Simulation summary

At the DD-r2SCANH level, Mg_i (q = 0) in magnesium metavanadate (#12) (27-atom cell) (remark: doubtful) shows a calculated widest gap near the Fermi level of 2.380 eV.

At the HISS+SOC level, Sr_Ba (q = 0) in ordered LiBa0.5Sr0.5Sb (#164) (24-atom cell) shows a calculated widest gap near the Fermi level of 1.252 eV and a calculated gap between filled and empty levels of 1.252 eV.

At the DSH level, Na3InCl6 (#146) shows a calculated widest gap near the Fermi level of 7.124 eV and a calculated gap between filled and empty levels of 7.124 eV.

According to TASK, V_Sr (q = 0) in SrPb2SnTe4 (#123) (32-atom cell) has a calculated widest gap near the Fermi level of 1.187 eV and a calculated gap between filled and empty levels of 0.000 eV.

According to HSEsol, Tl_In (site 2 of 3) in ordered In0.5Ga0.25Al0.25Sb (#115) (1 in 8) has a calculated widest gap near the Fermi level of 0.714 eV and a calculated gap between filled and empty levels of 0.714 eV.

At the HSE06 level, Cu_Zn (site 1 of 2) in Mg3CdZn2O6 (#25) (1 in 8) shows a calculated widest gap near the Fermi level of 2.406 eV, a calculated gap between filled and empty levels of 2.406 eV, a net spin moment of the cell of 1 μB and a largest spin moment on one atom of 0.782 μB.

At the HSE06@PBE level, ordered MoSSe0.5Te0.5 (#156) shows a calculated widest gap near the Fermi level of 1.009 eV and a calculated gap between filled and empty levels of 1.009 eV.

According to evGW0@r2SCAN, TiSnS4 (#17) has a calculated widest gap near the Fermi level of 3.067 eV and a calculated gap between filled and empty levels of 3.067 eV.

Measurements on undoped V2O5 (Pmmn) find a band gap of 2.3 eV. According to B3LYP, Ge substituting for O (site 5 of 5) in beta-V2O5 (P21/m) (1 in 20) (remark: doubtful) has a calculated widest gap near the Fermi level of 1.254 eV.

According to HSE06, Sn_Al in ordered Ga0.75Al0.25P0.25As0.75 (#7) (1 in 4) has a calculated widest gap near the Fermi level of 0.229 eV and a calculated gap between filled and empty levels of 0.000 eV.

At the HSE06 level, ordered Sr0.5Ca0.5CuF4 (#82) (remark: doubtful) shows a calculated widest gap near the Fermi level of 5.080 eV.

In experiments on Mg2GeO4 (spinel, Fd-3m), the optical gap is 5.1 eV (film, spectroscopic ellipsometry). At the AM05 level, Lu_Mg in spinel magnesium orthogermanate (1 in 8) shows a calculated widest gap near the Fermi level of 2.194 eV and a calculated gap between filled and empty levels of 0.000 eV.

Experiment gives undoped SrHgGeSe4 (Ama2) an optical gap of 2.42 eV (at an unstated temperature). At the DD-r2SCANH level, P_Se (site 1 of 3) in SrHgGeSe4 (#40) (1 in 16) (remark: doubtful) shows a calculated widest gap near the Fermi level of 1.167 eV and a calculated gap between filled and empty levels of 1.167 eV.

According to HSE06, V_F (q = 0) (site 1 of 3) in Rb3RhF6 (#2) (30-atom cell) has a calculated widest gap near the Fermi level of 3.317 eV, a calculated gap between filled and empty levels of 3.317 eV, a net spin moment of the cell of 1 μB and a largest spin moment on one atom of 0.654 μB.

At the HISS level, ordered RuAs1.5P0.5 (#6) (remark: doubtful: the k-points may have missed a band edge, or a crossing of bands) shows a calculated widest gap near the Fermi level of 1.201 eV and a calculated gap between filled and empty levels of 1.201 eV.

At the HSE06 level, Sr_La in La3Cu3Sb4 (#220) (1 in 12) shows a calculated widest gap near the Fermi level of 0.495 eV and a calculated gap between filled and empty levels of 0.000 eV.

According to HSE06, Br_I in Na2ScO6I (#148) (1 in 4) has a calculated widest gap near the Fermi level of 3.073 eV and a calculated gap between filled and empty levels of 3.073 eV.

According to HSE06, K2CaSnO4 (#10) has a calculated widest gap near the Fermi level of 3.704 eV and a calculated gap between filled and empty levels of 3.704 eV.

At the HLE16 level, Bi_Te in ordered Hg0.5Zn0.5Te (#122) (1 in 16) shows a calculated widest gap near the Fermi level of 0.538 eV and a calculated gap between filled and empty levels of 0.000 eV.

At the GW (G0W0@r2SCAN) level, Cd substituting for Na (site 2 of 2) in Na3LiI4 (Cmmm) (1 in 12) shows a calculated widest gap near the Fermi level of 2.511 eV and a calculated gap between filled and empty levels of 1.580 eV.

According to PBEsol, V_O (q = 0) in La2OS2 (#72) (30-atom cell) (remark: doubtful: the cell isn't fully relaxed) has a calculated widest gap near the Fermi level of 1.030 eV and a calculated gap between filled and empty levels of 0.000 eV.

In the lab, undoped Ag1.5Cu1.5PS4 (alloy, Pmn21) shows a band gap of 2.37 eV (diffuse reflectance). At the r²SCAN level, Co_Cu (site 2 of 3) in Ag3Cu3P2S8 (#1) (1 in 6) shows a calculated widest gap near the Fermi level of 1.014 eV and a calculated gap between filled and empty levels of 1.014 eV.

At the HSE06 level, W4STe7 (Pm) shows a calculated widest gap near the Fermi level of 1.037 eV and a calculated gap between filled and empty levels of 1.037 eV.

According to PBE0, ordered Cs2.5K0.5Bi (#187) has a calculated widest gap near the Fermi level of 0.860 eV and a calculated gap between filled and empty levels of 0.860 eV.